| Crystal | Space group | System | measured | Theory | Remark | Result |
|---|---|---|---|---|---|---|
| monoclinic TiSi2O6 | No. 5 | under uniaxial strain of -1% in the [010] direction | - | B3LYP | - | theoretical minimum direct energy gap 6.436 eV |
| orthorhombic SrCu2O3 | No. 65 | biaxial ε_∥ = -1%, (001) plane | - | PBE | - | theoretical E_g 0.0 eV |
| Rb2Fe3O4 | C2/c | - | - | PBE+U | - | largest local magnetic moment (spin contribution) 3.690 Bohr magnetons |
| anatase (TiO2) | - | - | band gap 3.2 eV (anatase) | GW (G₀W₀@PBE) | - | theoretical E_g 3.6 eV |
| trigonal ordered Sc0.5Ga0.5N | No. 156 | biaxial ε_∥ = +4.5%, (11-20) plane | - | WC | doubtful | hole conductivity effective mass (directional harmonic mean) 0.870 m_e |
| tetragonal Pb2CuCdO4 | No. 123 | - | - | PBE | - | density of states N(E) averaged over approximately E_F ± 0.2 eV 0.105 states/eV per atom |
| In2SSe2 | P-6m2 | - | - | MACE-MPA-0 (machine-learned potential) | - | elastic constant C11 83.42 GPa; elastic constant C12 65.42 GPa; elastic constant C13 25.37 GPa; elastic constant C33 125.9 GPa; elastic constant C44 -249.4 GPa |
| NbW2Mo3 | Cmm2 | +3% biaxial strain in the (010) plane, other dimensions held | - | revPBE | - | theoretical E_g 0.0 eV |
| orthorhombic ordered Ge0.25Si0.75O2 | No. 65 | +1.12% [010]/[001] shear strain | - | LDA | - | total energy per atom referenced to zero strain 0.621 meV atom⁻¹; shearing stress 2.202 GPa |
| Sr3CrN3 | P63/m | at 5 GPa | - | PBE | - | volume change -7.651 % |
| triclinic SnGeSi4 | No. 2 | - | - | HSE03 | - | theoretical minimum direct energy gap 1.287 eV |
| hexagonal RbCa4AsO3 | No. 187 | - | - | MACE-MPA-0 (machine-learned potential) | - | B_0 32 GPa |
| tetragonal ordered In0.6Al0.4P | No. 119 | biaxial ε_∥ = -2%, (001) plane | - | PET-OMat-S (machine-learned potential) | - | cell volume per atom 24 Å³ per atom |
| tetragonal PtGe | No. 119 | - | PtGe (Pnma): formation enthalpy -90.79 kJ/mol (direct synthesis calorimetry) | PBE | - | ΔH_f -0.1 eV atom⁻¹ |
| trigonal ordered Hf0.5Zr0.5SnS4 | No. 156 | biaxial ε_∥ = -0.8%, (0001) plane | - | PET-OMAD-S+D3(BJ) (machine-learned potential) | - | cell volume per atom 21 Å³ per atom |
| orthorhombic ordered Cs0.5Na0.5Cl | No. 63 | - | - | PET-MAD-S 1.6 (machine-learned potential) | - | Voigt–Reuss–Hill shear modulus 10.09 GPa; Hill-averaged Young's modulus 25.90 GPa; Poisson's ratio (Hill) 0.283; longitudinal sound velocity v_l (polycrystalline) 3.298 km s⁻¹; aggregate shear-wave velocity V_S 1.814 km s⁻¹; elastic-constant Debye temperature T_D 192.3 K |